Within optB88-vdW, a 2D sheet of PtSnSe4 (P2/m, monoclinic) (4-layer-thick film) is found to have an ionization potential of 5.48 eV. α-cristobalite-like CO2 (100) (thickness t = 4.0 Å) was studied in DFT-PBEsol, where its ionization potential equals 8.09 eV. A slab model of the (001) surface of YN (~15 Å thick) was studied in SCAN, where its ionization potential equals 3.36 eV. A 2D sheet of α-GeSe (Pnma, orthorhombic) (3-layer-thick film) was studied in DFT-r2SCAN, where its ionization potential equals 4.72 eV. In experiments on GeSe (orthorhombic layered, Pnma), the ionisation energy is 5.48 eV (XPS). Within DFT-PBEsol, the (010) surface of CsRbSiBrI5 (Imm2) (15.9 Å film) is found to have an ionization potential of 5.59 eV. Within r2SCAN0, a sheet of CdCl2-type NiCl2 (R-3m) (3 layers) is found to have an ionization potential of 8.96 eV. A slab model of the (0001) surface of Ga2O3 (thickness ~9 Å, Lu replacing the outermost Ga atoms) was studied in HSE06@PBE, where its ionization potential equals 4.38 eV. Within DFT-HSE06, ordered PbSe0.5Te0.5 (11-20) (R-3m, rhombohedral) (thickness t = 8.9 Å) is found to have an ionization potential of 5.02 eV. Within DFT-r2SCAN, a 2D sheet of ordered GaSe0.5S0.5 (remark: doubtful) is found to have an ionization potential of 6.16 eV. Within DFT-PBEsol, TiSiN2O (010) (Cc, monoclinic) (thickness t = 8.7 Å) is found to have an ionization potential of 5.14 eV. The (10-10) surface of 4H-SiC (P63mc) (5.4 Å film, hydrogen-capped) was studied in DFT-PBEsol, where its ionization potential equals 5.08 eV. ordered ZnS0.6Te0.4 (100) (C2, monoclinic) (thickness t = 4.5 Å) was studied in DFT-r2SCAN, where its ionization potential equals 6.16 eV.